First-principles data

zinc-blende GaAs (space group F-43m) by rev-vdW-DF2 (remark: without LO-TO splitting) => highest zone-center phonon 255 cm⁻¹; vs lab value: highest zone-centre phonon = 269.1 cm⁻¹ (polycrystal, 295 K, micro-Raman)